Computed values

Within MACE-MPA-0 (machine-learned potential), InTi$_{3}$C (No. 221) (in the unit cell of Sc$_{3}$InC) is found to have a Voigt–Reuss–Hill shear modulus of 36.65 GPa, an E$_{Hill}$ of 89.57 GPa, an elastic modulus C$_{11}$ of 88.60 GPa, an elastic modulus C$_{12}$ of 36.21 GPa, an elastic modulus C$_{44}$ of 45.90 GPa and a Poisson's ratio (Hill) of 0.222. WIn$_{6}$O$_{12}$ (No. 148) (uniaxial strain ε = +0.5% along [1$\bar{1}$00]) was studied in SevenNet-l3i5+D3(BJ) (machine-learned potential), where its volume per atom equals 13 Å³ per atom. In the lab, unstrained WIn6O12 (R-3) shows a volume of 12.19 Å³/atom (diffraction). Within DFT (LDA), ZrGeSi$_{4}$N$_{8}$ (No. 6) is found to have a calculated band gap E$_{g}$ of 2.5 eV. HfCo$_{2}$Si$_{2}$ (No. 139) ([001] axis strained by +2.4%, remaining dimensions unchanged) was studied in DFT-PBEsol, where its mean nearest-neighbour distance equals 2.358 Å, its shortest Si–neighbor distance in the first coordination shell equals 2.232 Å and its longest Si–neighbour distance in the first coordination sphere equals 2.361 Å.